DFT results

GaSiCN (P3m1) (on the lattice of AlSiCN) was studied in HSE06+BSE, where its refractive index at 589 nm including excitonic effects equals 2.579. orthorhombic Hf2CaBaO6 (#44) was studied in G0W0+BSE, where its refractive index at 589 nm including excitonic effects equals 2.148. Experimentally, unstrained Zn2BeSe3 (alloy, F-43m) has a refractive index of 2.4187 (ellipsometry in the visible). Within HSE06+BSE, orthorhombic Zn2BeSe3 (#44) (using the BeZn2S3 cell parameters) is found to have a refractive index at 589 nm including excitonic effects of 2.762. When unstrained SiC (cubic, F-43m) is measured, the refractive index is 2.65 (at 589 nm). 3C-SiC (F-43m) (+1.5% biaxial strain in the (110) plane, other dimensions held) was studied in HSE06+BSE, where its refractive index at 589 nm including excitonic effects equals 2.770.